Computed values

Compound	Space group	System	Functional	Remark	Cell volume per atom [Å³ per atom]	experiment
GaBP2	P3m1, no. 156	+1% uniaxial strain along [0001]	SCAN	-	16.0	-
GaP	P-6m2	-	GFN1-xTB (tight binding)	-	19.5	GaP (F-43m): volume 20.24 Å³/atom (diffraction)
PtPdGeSi	Pm, no. 6	-1% uniaxial strain along [100]	DFT-PBEsol	-	15.3	-
La2InAl2Sb	Imm2, no. 44	-2% biaxial strain in the (001) plane	DFT-PBEsol	-	25.5	-
CaMnSe3	I4/m, no. 87	+1.5% biaxial strain in the (110) plane	SevenNet-l3i5 (machine-learned potential)	not the ground state; doubtful	23.1	-
Ni2Ge	P63/mmc	at 4.5 GPa	DFT-PBEsol	-	11.2	-
T2-phase sodium niobate	-	-0.5% biaxial strain in the (100) plane	PET-OMAD-S+D3(BJ) (machine-learned potential)	-	11.5	unstrained NaNbO3 (Pbcm): volume 11.89 Å³/atom (diffraction)
CoNi4Cu5	P-6m2	+3% biaxial strain in the (0001) plane	PET-OMat-S (machine-learned potential)	-	11.7	-
InAlPAs	R3m	+1% biaxial strain in the (0001) plane	DFT-PBEsol	-	24.4	-
ordered InAs0.4Sb0.6	R3m, no. 160	-	DFT-PBE	-	33.7	-
Pb4AlGa3Si4H4	P3m1, no. 156	-	DFT-PBEsol	-	17.9	-
SnGe3Si8	P3m1, no. 156	-2.4% biaxial strain in the (0001) plane	DFT-PBEsol	-	21.0	-
CdZn6O7	Imm2	+0.8% biaxial strain in the (010) plane	DFT-PBEsol	-	12.5	-
Ag2Co3TaO8	C2/m	-	PBE+U	-	12.3	-
WMo2ReS8	Imm2, no. 44	-	PBE+D3(BJ)	-	17.2	-
ordered GaP0.6As0.4	R3m, no. 160	-	GFN1-xTB (tight binding)	-	23.0	-
In4PAs2Sb	Pmm2, no. 25	-1.2% biaxial strain in the (001) plane	DFT (LDA)	-	28.0	-
K5NBr2	P4/mmm, no. 123	-	revPBE	-	37.0	-
SnGe3	R3m	-	MACE-MPA-0 (machine-learned potential)	-	26.2	-
BaEuSi4	P-3m1	-	r²SCAN+rVV10	-	22.9	-
HgZnPI	Pmm2, no. 25	-	DFT-PBEsol	-	28.1	-
AuIn2Sn2	C2/c, no. 15	+3.6% uniaxial strain along [001]	DFT-PBE	-	26.3	-
Ga6AlN3As4	R3m	-	r²SCAN+D3(BJ)	-	17.4	-
ordered Hf0.5Zr0.5O2	Cmmm, no. 65	-	PBE+U	-	13.0	-